DFT (PBE) run on Cd2AgZn (Fm-3m) finished: density = 8.662 g/cm³, mean distance to the nearest neighbour = 2.915 Å, lattice constant a = 6.733 Å, mean distance from the Cd site to its 8 nearest neighbours = 2.915 Å
HSE06 hybrid DFT run on palmierite-type strontium orthovanadate, -1.2% uniaxial strain along [0001] finished: calculated band gap = 5.24 eV; vs lab value: unstrained Sr3V2O8 (R-3m): band gap 3.75 eV (powder, UV-vis diffuse reflectance)
DFT (PBEsol) run on spinel trizirconium tetranitride (remark: doubtful) finished: elastic constant C12 = 175.9 GPa, Poisson's ratio (Hill average) = 0.328, longitudinal speed of sound in a polycrystal = 7.508 km/s
DFT (PBE) run on L12 NbCo3 (Pm-3m), -1% biaxial strain in the (001) plane (remark: without LO-TO splitting) finished: highest zone-center phonon = 262 cm⁻¹
EAM (force field) run on Fe2CoPt (Pmmm) finished: shear modulus (Hill average) = 40.33 GPa, Young's modulus (Hill average) = 112.1 GPa, Poisson's ratio (Hill average) = 0.390, longitudinal speed of sound in a polycrystal = 4.192 km/s, transverse speed of sound in a polycrystal = 1.781 km/s, elastic Debye temperature = 262.2 K
PET-OMat-S (machine-learned potential) run on Mn6AgAlC2 (P4/mmm) finished: formation energy = -0.10 eV per atom
LAK run on TiTa2W3 (No. 10), +2.4% biaxial strain in the (100) plane, other dimensions held finished: density of states within about 0.2 eV of the Fermi level = 0.855 states/eV per atom
DFT (PBEsol) run on TaNbMo2Co8 (P3m1), +2% uniaxial strain along [1-100], other dimensions held (remark: doubtful) finished: magnetic moment = 0.22 μB per atom
DFT (PBE) run on NiRh4Al5 (P4/m) (remark: doubtful: it includes the strain energy of another functional's geometry) finished: formation energy = -0.96 eV per atom
rev-vdW-DF2 run on MoSnTe4 (No. 156) (remark: without LO-TO splitting) finished: highest zone-center phonon = 214 cm⁻¹
SevenNet-0 (machine-learned potential) run on La2ScAlO6 (No. 187) (remark: without LO-TO splitting) finished: highest zone-center phonon = 845 cm⁻¹
PET-MAD-S 1.6 (machine-learned potential) run on MgSnAs2 (No. 160) finished: volume = 27.9 Å³ per atom